Calculated properties

We ran r2SCAN meta-GGA on CdPt5 (C2/m, #12) and found that its average nearest-neighbor distance at the 12-coordinate Cd site is 2.828 angstrom.

We ran r2SCAN meta-GGA on hexagonal LiO (P63/mmc) (+1.6% biaxial strain in the (10-10) plane) and found that its average volume per atom is 8.1 Å3/atom. Experimentally, unstrained LiO (P63/mmc) has a volume of 8.47 Å³/atom (diffraction).